Calculated properties

According to HSE06@PBE, ordered SnS0.6Se1.4 in P3m1 (under biaxial strain of +3% in the (0001) plane) has a theoretical direct gap E_g,dir of 1.239 eV.
At the PET-OMat-S (machine-learned potential) level, zirconium carbide in P6_3/mmc (remark: without LO-TO splitting) shows a top zone-centre optical mode of 595 cm-1.
At the HSE06@PBE level, PbPtF6 in R-3m shows a theoretical energy gap of 3.74 eV.
According to PBEsol, Pd6SiGe2 in P-6 has a unit cell dimension a of 6.606 angstrom, a length of lattice vector c of 3.453 angstrom, a density ρ of 10.33 g/cc and a mean nearest-neighbor separation of 2.479 angstrom.
At the r2SCAN+D3(BJ) level, SnS2 in I-42d shows a theoretical direct gap E_g,dir of 2.236 eV. When SnS2 (CdI2 type, P-3m1) is measured, the smallest direct gap is 2.88 eV (single crystal, forbidden direct transitions, optical absorption).
According to HSE06@PBE, Pb6SeTe5 in C2/m (under biaxial strain of +1.2% in the (100) plane) has a theoretical direct gap E_g,dir of 1.085 eV.
According to PET-OMat-S (machine-learned potential), ordered Si0.5Ge0.125Sn0.375 in P2 has a formation energy per atom of 0.14 eV/atom.
According to PBEsol, cobalt aluminide in R-3m (AFM, alternating (10-11) planes) has a density ρ of 6.022 g/cc and a mean nearest-neighbor separation of 2.462 angstrom. When CoAl (B2, Pm-3m) is measured, the density is 6.14 g/cm³ (from lattice parameters).
According to LDA, tin antimonide in P6/mmm (3 GPa) has a theoretical energy gap of 0.00 eV. As measured, SnSb (phase not stated) at ambient pressure has a band gap of 0 eV (a metal, no gap).
At the MACE-MPA-0+D3(BJ) (machine-learned potential) level, SnO2 in Fd-3m shows a formation energy per atom of -1.34 eV/atom. As measured, SnO2 (tetragonal, P42/mnm) has a formation enthalpy of -580.7 kJ/mol (298 K).
According to SCAN, TiAl2 in Cmmm has an electronic DOS in a window of about ±0.2 eV centered on the Fermi energy of 0.397 states/eV per atom.
At the r2SCAN+rVV10 level, ordered Ge0.5Sn0.5N in R-3m shows a bulk modulus B_0 of 165 GPa.
At the PBE level, La2Y3LuO9 in Cm (-3% (100) biaxial strain, out-of-plane dimension fixed) shows a mean nearest-neighbor separation of 2.244 angstrom, a shortest center-to-vertex distance in the La coordination polyhedron of 2.277 angstrom and a longest La bond length in the first coordination shell of 2.789 angstrom.
At the PET-OMAD-S (machine-learned potential) level, In3As2Sb in Cm (Cm ordered phase, 44% dissimilar pairs) shows an energy measured from that of the Cm ordering with an unlike-pair fraction of 50% of 4.244 meV/atom.
According to PBEsol, ThAu2Al2 in P4/nmm (under biaxial strain of +1.5% in the (110) plane) has a V/N of 20.1 Å3/atom.
At the HSE06@PBE level, YLuSi2O7 in C2 (-0.8% uniaxial deformation along [001]) shows a theoretical direct gap E_g,dir of 6.610 eV.
At the PBE level, ordered Hf0.5Zr0.5O2 in I4_1/a (-0.8% uniaxial deformation along [001]) shows a V/N of 11.4 Å3/atom.
At the PBEsol level, Si2GeO6 in C222 (+1% biaxial strain in the (010) plane) shows a V/N of 14.7 Å3/atom.
According to r2SCAN, AlSc2N3 in P-3m1 has a theoretical energy gap of 0.77 eV.
At the SevenNet-0 (machine-learned potential) level, Gd2Au2GaSb in P-6m2 shows an elastic stiffness c44 of 18.43 GPa.
At the PBEsol level, Cu3N in Pm-3m (-2.4% uniaxial strain along [001]) shows a strain energy E_s of 7.585 meV/atom and an axial stress under uniaxial loading (tensile positive) of -6.974 GPa.
According to r2SCAN, cubic perovskite CaSnO3 in Pm-3m (at 1.5 GPa) has a V/N of 12.9 Å3/atom. As measured, CaSnO3 (Pm-3m) at ambient pressure has a volume of 10.97 Å³/atom (diffraction).
According to LDA, ordered Hf0.75Zr0.25N in Pm-3m has a bulk modulus B_0 of 302 GPa.
At the PBEsol level, ordered Ge0.375Si0.625 in Amm2 shows a V/N of 21.0 Å3/atom.
At the BLYP level, SbBa3 in Fm-3m shows a V/N of 46.2 Å3/atom.
At the PBEsol level, LiNbO3-type ZnGeO3 in R3c (+2% biaxial strain in the (0001) plane, other dimensions held) shows a mean nearest-neighbor separation of 1.925 angstrom, a shortest center-to-vertex distance in the O coordination polyhedron of 1.903 angstrom and a longest O bond length in the first coordination shell of 2.014 angstrom.
At the r2SCAN level, a 2D form of tungsten diselenide (biaxially strained in plane by -0.5%) shows a lowest zone-center optical phonon frequency (negative if imaginary) of 173.9 cm-1.
At the r2SCAN level, rutile hafnium oxide (+1.2% uniaxial deformation along [100]) shows an average high-frequency dielectric constant of 4.366. In experiments on unstrained HfO2 (phase not stated), the electronic permittivity is 4 (from refractive index squared).
At the LDA level, La3FeAl2O9 in P4/mmm (remark: doubtful: it includes the strain energy of another functional's geometry) shows a formation energy per atom of -3.31 eV/atom.
According to r2SCAN, ordered Hf0.25Ti0.75C in C2/m has an electronic DOS in a window of about ±0.2 eV centered on the Fermi energy of 0.127 states/eV per atom.
According to LDA, Sc3CoC4 in Immm (+2% (001) biaxial strain, out-of-plane dimension fixed) has a theoretical energy gap of 0.00 eV. As measured, unstrained Sc3CoC4 (Immm) has a band gap of 0 eV (a metal, no gap).
According to PBE, ordered Ga0.5Al0.5Sb in Cm (-1.6% uniaxial deformation along [001]) has a theoretical energy gap of 0.32 eV.